Computed values

VRuCoGa (#99), neutral vacant Ru site, supercell of 32 atoms by SOGGA11 -> DOS near EF (about ±0.4 eV) 0.919 states/eV per atom, spin polarization P close to the Fermi level 15.20 %, net μ_spin per cell 5.584 Bohr magnetons, maximum site-projected spin moment 0.551 Bohr magnetons
Rb2GeClI2Br (Immm) by PET-MAD-S 1.6 (machine-learned potential) -> volume per atom 37.8 A^3/atom
ScGe2 (Cmcm), (100) surface, 3.9 Å film by BEEF-vdW -> DOS near EF (about ±0.2 eV) 0.920 states/eV per atom
Ti6VMoC6N2 (#6) by GAM (remark: doubtful: it includes the strain energy of another functional's geometry) -> energy of mixing ΔE_mix (reference states: Ti3MoC3N and Ti3VC3N, both in space group R3m) 0.355 meV atom⁻¹
BaInTaO5, (110) film, about 11 Å thick (on the ordered crystal's own axes), with Pb for the outermost Ba by DFT (PBEsol) -> valence band maximum below the vacuum level 6.38 eV
HfTa2Nb2 (R-3m) by DFT (r2SCAN) -> a 4.744 Å, cell length c 14.41 Å, ρ_calc 12.88 g/cc, average nearest-neighbor distance 2.799 Å, shortest interatomic distance d_min 2.678 Å
CrMnO2F2 (Cmmm) by r²SCAN+rVV10 -> magnetic moment 1.17 μB/atom
Y3Au7Ga4 (#2), neutral vacant Y site (site 1 of 2), supercell of 28 atoms by hybrid DFT (HSE06) -> DOS near EF (about ±0.4 eV) 0.380 states/eV per atom
SrMg5In6 (Cmmm), (010) surface, 14.2 Å film by hybrid DFT (HSE06) -> E_vac − EF 3.79 eV
RbVBr3, (10-10) film, about 13 Å thick, with Cs for the outermost Rb by BEEF-vdW -> maximum site-projected spin moment 2.642 Bohr magnetons
CaMgLa2 (P4/mmm), (110) surface, 11.3 Å film by WC (remark: doubtful: it includes the strain energy of another functional's geometry) -> γ_surf 0.88 J/m2
Cu2CrGaO4 (#12), Ni-for-Cu substitution, site fraction 1/8 by hybrid DFT (HSE06) (remark: doubtful) -> calculated largest gap near EF 1.878 eV; vs experimental value: CuGa0.5Cr0.5O2 (alloy, rhombohedral delafossite, R-3m): optical gap 3.13 eV (film, 300 K, UV-Vis transmittance)
SrZnSb2 (100) (#139), 10.9 Å thin film by PET-OMat-S (machine-learned potential) -> γ_surf 0.50 J/m2
In3AlN4 (R-3m), (11-20) surface, 4.8 Å film by DFT (r2SCAN) -> γ_surf 2.02 J/m2
Sc3Cu3SiGe2 (#189) by DFT (r2SCAN) -> DOS near EF (about ±0.2 eV) 0.161 states/eV per atom
Cu2Al (P-3m1), (11-20) surface, 8.2 Å film by DFT (PBEsol) -> calculated energy gap 0.00 eV
cubic tin(IV) oxide (#205), Be-for-Sn substitution, site fraction 1/16 by hybrid DFT (HSE06) (remark: doubtful) -> calculated largest gap near EF 1.737 eV; vs experimental value: undoped SnO2 (P42/mnm): band gap 3.62 eV (300 K)
K2Pt (311) (#225), 11.3 Å thin film by hybrid DFT (HSE06) -> calculated energy gap 1.38 eV
GdSi (Pnma), (010) surface, 3.8 Å film by DFT (PBEsol) -> average nearest-neighbor distance 2.625 Å, z_max − z_min of the slab's atomic positions 1.928 Å, shortest interatomic distance d_min 2.381 Å
Cr3Ge (Pm-3n), Cu substituting for Ge, 1 in 8 by AM05 -> DOS near EF (about ±0.4 eV) 0.722 states/eV per atom
Rh3Cu (#187), neutral Rh on the Cu site, 36-atom simulation cell, Cu-rich chemical potentials by r²SCAN+SOC (remark: doubtful: it includes the strain energy of another functional's geometry) -> formation energy -0.05 eV
La2Ir3RhSi4 (#21), In-for-Si substitution (next to 4 Ir and 1 Si), site fraction 1/12 by DFT (PBEsol) -> DOS near EF (about ±0.4 eV) 0.442 states/eV per atom
Ru2Ir (#164) by DFT (r2SCAN) -> DOS near EF (about ±0.2 eV) 0.823 states/eV per atom
La2Pd2In (P4/mbm), Ag substituting for Pd, 1 in 12 by r²SCAN-L (remark: doubtful: it includes the strain energy of another functional's geometry) -> substitutional energy 1.11 eV
A15 Nb3Al (Pm-3n), Y substituting for Nb, 1 in 24 by r²SCAN+SOC -> DOS near EF (about ±0.4 eV) 1.102 states/eV per atom
Pd3In7 (#229), Au-for-Pd substitution, site fraction 1/12 by r²SCAN+rVV10 (remark: doubtful) -> DOS near EF (about ±0.4 eV) 0.202 states/eV per atom
FeCo6P4 (P-6m2), Pt substituting for Co (4-fold site), 1 in 18 by DFT-LDA (remark: not the ground state) -> DOS near EF (about ±0.4 eV) 0.845 states/eV per atom, spin polarization P close to the Fermi level -38.70 %, net μ_spin per cell 7.374 Bohr magnetons, maximum site-projected spin moment 2.651 Bohr magnetons
V4Au2CN (#164), O-for-C substitution, site fraction 1/4 by hybrid DFT (HSE06) -> substitutional energy -1.48 eV
Mg5ZnO6 (P-4m2), (110) surface, 4.0 Å film by HSEsol -> electron affinity (EA) 2.89 eV
vanadium(IV) oxide (VO2) (#63), (100) surface plane, 8.4 Å thin film by DFT (r2SCAN) -> DOS near EF (about ±0.2 eV) 0.165 states/eV per atom, spin polarization P close to the Fermi level 100 %, maximum site-projected spin moment 1.491 Bohr magnetons
La2PbSnO6 (#146), N-for-O substitution (3-fold site), site fraction 1/24 by DFT (r2SCAN) -> substitutional energy 4.82 eV
Fe2Ir (C2/m), (100) surface, 16.7 Å film by BEEF-vdW -> E_vac − EF 4.71 eV